Calculated properties

DFT-r2SCAN run on MnRh₃Ti₂Te₃ (Imm2) finished: ΔHf = -0.67 eV atom⁻¹
r2SCAN+U+rVV10 run on TlVMoBr₆ (Cm) finished: ΔHf = -0.98 eV atom⁻¹
DFT-r2SCAN run on Cs₇PdAsP (Amm2) finished: ΔHf = -0.29 eV atom⁻¹
DFT-PBEsol run on NaTaNi2Sb2 (R3m) finished: ΔHf = -0.27 eV atom⁻¹
r2SCAN+U+rVV10 run on MnSnI₄ (C2/m) finished: ΔHf = -0.67 eV atom⁻¹
r2SCAN+rVV10 run on Na2CaSbH (P4/mmm) finished: ΔHf = -0.71 eV atom⁻¹
DFT-r2SCAN run on Cs18Cu7O8Te5 (P1) finished: ΔHf = -1.13 eV atom⁻¹
DFT-r2SCAN run on AlBAs₂ (I4̄2d) finished: ΔHf = -0.22 eV atom⁻¹
r2SCAN+U run on Sr2FeRuO6 (C2/m) finished: ΔHf = -2.29 eV atom⁻¹
r2SCAN+rVV10 run on Rb₂MgTi₅O₁₂ (Imm2) finished: ΔHf = -3.18 eV atom⁻¹
DFT-r2SCAN run on RbLi2YF6 (P4/mmm) finished: ΔHf = -3.55 eV atom⁻¹
DFT-r2SCAN run on VF₃ (Imma) finished: ΔHf = -3.23 eV atom⁻¹ [observed: VF3 (R-3c): formation enthalpy = -1263 kJ/mol (quoted experimental enthalpy)]
r2SCAN+U run on Rb₂NiO₃ (C2/c) finished: ΔHf = -1.16 eV atom⁻¹
r2SCANh run on La₂LuO₄Cl (P4/mmm) finished: ΔHf = -3.53 eV atom⁻¹
DFT-r2SCAN run on Na₂Ta₅S₁₂ (P31m) finished: ΔHf = -1.16 eV atom⁻¹
r2SCAN+U run on FeOF (Ama2) finished: ΔHf = -2.10 eV atom⁻¹
DFT-r2SCAN run on KSbF₆ (R3̄) finished: ΔHf = -2.76 eV atom⁻¹
DFT-PBE run on Sc₄SnS₃ (P6̄m2) finished: ΔHf = -1.59 eV atom⁻¹
DFT-r2SCAN run on MoNiP₂ (P6₃/mmc) finished: ΔHf = -0.63 eV atom⁻¹
r2SCAN+rVV10 run on CsHg₃SbO₆ (R3̄) finished: ΔHf = -1.00 eV atom⁻¹
DFT-PBE run on YbCuBi (P6₃mc) finished: ΔHf = -0.45 eV atom⁻¹
DFT-PBE run on TlOF (P4/nmm) finished: ΔHf = -1.12 eV atom⁻¹
r2SCAN+rVV10 run on LiAuI2 (P3221) finished: ΔHf = -0.67 eV atom⁻¹
r2SCAN+rVV10 run on Li4Ba5Cd2S9 (R3m) finished: ΔHf = -1.77 eV atom⁻¹
DFT-PBE run on SnO (P2₁3) finished: ΔHf = -1.18 eV atom⁻¹ [observed: SnO (P4/nmm): formation enthalpy = -285.8 kJ/mol, or -1.481 eV/atom (298 K)]
DFT-HSE06 run on LuCu5S4 (P2/m) finished: ΔHf = -0.78 eV atom⁻¹
DFT-r2SCAN run on Ca₂PtRhO₆ (P2₁/m) finished: ΔHf = -1.85 eV atom⁻¹
DFT-r2SCAN run on K₃NiSiO₅ (Pc) finished: ΔHf = -2.03 eV atom⁻¹
r2SCAN+rVV10 run on CaICl (P3m1) finished: ΔHf = -2.29 eV atom⁻¹
DFT-r2SCAN run on TiWNi₂Ir₄ (Amm2) finished: ΔHf = -0.46 eV atom⁻¹
r2SCAN+rVV10 run on Tl₂HgTiTe₄ (I4̄2m) finished: ΔHf = -0.45 eV atom⁻¹
DFT-PBE run on YZrF7 (Imma) finished: ΔHf = -3.83 eV atom⁻¹